With LDA, we obtain for a 2D form of TiTe2 (titanium ditelluride) in #166 (2-layer) an E_vac − EF of 5.17 eV. When TiTe2 (1T-CdI2 type, P-3m1) is measured, the work function is 5.5 eV ((001) face, very-low-energy electron diffraction).
With optB88-vdW, we obtain for Ti2Nb2Mo2CoCu in P-4m2 a mean density of states in a window of roughly ±0.4 eV centred on EF of 0.889 states/eV per atom.